Calculated properties

* intermetallic CaYIr$_{4}$ (F$\bar{4}$3m, #216), +3% (001) biaxial strain: PBEsol V/N 18.0 Å³ per atom
* CaAl2Te4 (P4/nbm), +0.5% biaxial strain in the (001) plane: r2SCAN V/N 32.3 Å³ per atom
* intermetallic CaScZn$_{4}$ (Pmmm, #47): LDA V/N 17.5 Å³ per atom
* YCuS$_{2}$ (yttrium copper sulfide) (R$\bar{3}$m, #166): PBEsol V/N 24.7 Å³ per atom [experimental value: YCuS2 (Pnma): volume = 21.06 Å³/atom (diffraction)]
* B$_{6}$P (R$\bar{3}$m, #166), external pressure of 10 GPa: PBEsol V/N 8.3 Å³ per atom
* Ce2CuO4 (Cmce): r2SCAN V/N 13.5 Å³ per atom
* Zn$_{3}$Cd$_{2}$S$_{2}$Te$_{3}$ (R3m, #160), external pressure of 1.5 GPa: HSE06 V/N 26.8 Å³ per atom
* Eu$_{2}$BiSb$_{2}$ (europium bismuth antimonide) (Immm, #71): r2SCAN V/N 31.7 Å³ per atom